Simulation summary

We ran PBEsol on CoCu (P3m1, No. 156) and found that its net moment is 0.77 μB/atom.
When RhCu₂Al₂ (R3m, No. 160) is calculated with SevenNet-l3i5 (machine-learned potential), the lowest optical phonon at the zone centre (negative if imaginary) is 76.32 cm⁻¹.
When Hf2CSi (R-3m) (at 8 GPa) is calculated with PBE, the density of states within about 0.2 eV of the Fermi level is 0.321 states/eV per atom.
We ran SevenNet-0 (machine-learned potential) on AgZr₂ (I4/mmm, No. 139) (remark: without LO-TO splitting) and found that its top optical phonon is 192 cm-1.
We ran SevenNet-0 (machine-learned potential) on In₂TeP (R-3m, No. 166) and found that its elastic constant C44 is 23.96 GPa, its Poisson's ratio (Hill average) is 0.287, its longitudinal speed of sound in a polycrystal is 3.499 km/s, its transverse speed of sound in a polycrystal is 1.914 km/s and its elastic Debye temperature is 214.5 K.
We ran HSE06@PBE on ordered AlAs₀.₅Sb₀.₅ (R3m, No. 160) (pressure: 2 GPa) and found that its calculated band gap is 1.22 eV.
When K₂RuCl₃Br₃ (R3m, No. 160) is calculated with PBE, the density is 3.240 g/cm³, the mean distance to the nearest neighbour is 2.674 Å, the lattice constant a is 7.269 Å, the lattice constant c is 17.65 Å and the mean distance from the Ru site to its 6 nearest neighbours is 2.423 Å.
We ran PET-MAD-S 1.6 (machine-learned potential) on ordered Ga₀.₅Al₀.₅N (P3m1, No. 156) (+2% biaxial strain parallel to (0001), zero out-of-plane strain) and found that its energy relative to the unstrained cell is 12.76 meV/atom and its mean in-plane stress, positive in tension is 9.012 GPa.
When Ni3Al (Fm-3m) is calculated with LAK, the mean Fermi velocity is 3.014 10⁵ m/s.
We ran PBEsol on TiHf₂C₂N (I4mm, No. 107) (-1.5% uniaxial strain parallel to [110]) and found that its volume is 11.1 Å³/atom.
When ordered In₀.₅Ga₀.₂₅Al₀.₂₅P₀.₅As₀.₅ (Pm, No. 6) ((010) in-plane biaxial strain of +2.4%) is calculated with TASK, the calculated band gap is 1.16 eV.
When KLaSn₂O₆ (P4/mmm, No. 123) is calculated with HSE06@PBE, the calculated smallest direct gap is 4.067 eV.
When SrSc₂HfO₆ (P4/mmm, No. 123) (pressure: 3 GPa) is calculated with BLYP, the volume is 13.0 Å³/atom.
When ordered Si₀.₅Sn₀.₅ (Cm, No. 8) (+0.75% uniaxial strain parallel to [010]) is calculated with PBE+SOC, the density of states within about 0.2 eV of the Fermi level is 0.063 states/eV per atom.
When NaAg₂SbS₄ (I-42m, No. 121) is calculated with LDA, the calculated band gap is 0.51 eV.
We ran PBE on B1 ZnO ((111) in-plane biaxial strain of -2%) and found that its lowest optical phonon at the zone centre (negative if imaginary) is 229.6 cm⁻¹ and its mean electronic relative permittivity is 5.433. Measurements on unstrained ZnO (P63mc) find an electronic permittivity of 3.7.
When HgMnSSe (R3m) (on the lattice of CdMnSSe) is calculated with LDA, the net moment is 0.87 μB/atom.
We ran PBEsol on calcite-type ZnCO₃ ((10-10) in-plane biaxial strain of -3%) and found that its volume is 9.0 Å³/atom. Experiment gives unstrained ZnCO3 (R-3c) a volume of 9.39 Å³/atom (diffraction).
When Re₃B (Cmcm, No. 63) (-2.4% uniaxial strain parallel to [100]) is calculated with PBE, the density of states within about 0.2 eV of the Fermi level is 0.545 states/eV per atom and the uniaxial stress, positive in tension is -11.34 GPa.
We ran SevenNet-l3i5 (machine-learned potential) on ordered Sc₀.₅In₀.₂₅Al₀.₂₅N (P2/m, No. 10) and found that its energy of formation is -1.10 eV/atom.
When 2H-SnS₂ (P-3m1, No. 164) (-1.2% uniaxial strain parallel to [1-100]) is calculated with PBE+D3(BJ), the static permittivity is 15.1. Measurements on unstrained SnS2 (P-3m1) find a static permittivity of 17.8 (in the basal plane, infrared reflectivity).
We ran Stillinger-Weber (force field) on ordered Cd₀.₅Hg₀.₅S (P-4m2, No. 115) (+2% uniaxial strain parallel to [110]) and found that its lowest optical phonon at the zone centre (negative if imaginary) is 101.8 cm⁻¹.
We ran AM05 on SiGe (P-6m2) (-1.5% biaxial strain in the (10-10) plane) and found that its lowest optical phonon at the zone centre (negative if imaginary) is 64.64 cm⁻¹.
We ran LDA on CuTl₅Se₈ (P-42m, No. 111) and found that its volume is 27.6 Å³/atom.